Calculated properties

| Crystal | Symmetry | Method | Cell volume per atom [Å^3/atom] | expt. |
|---|---|---|---|---|
| Sc8C3S4F | R-3m | r²SCAN | 15.2 | - |
| SmMnSi (samarium manganese silicide) | No. 129 | r²SCAN | 20.3 | - |
| Pt5Au3 intermetallic | No. 65 | r²SCAN | 16.1 | - |
| delafossite SmCuO2 | - | r²SCAN | 16.5 | volume = 16.51 Å³/atom (diffraction) |
| Ta2Pd8Ga intermetallic | No. 71 | r²SCAN | 15.6 | - |
| Cs3Li2UBr9 (cesium lithium uranium bromide) | No. 164 | r2SCAN+U | 35.2 | - |
| Zr4AgIn5 | P4/mmm | r²SCAN | 21.5 | - |
| Mg6Ga5Ge (magnesium gallium germanide) | No. 65 | r²SCAN | 18.5 | - |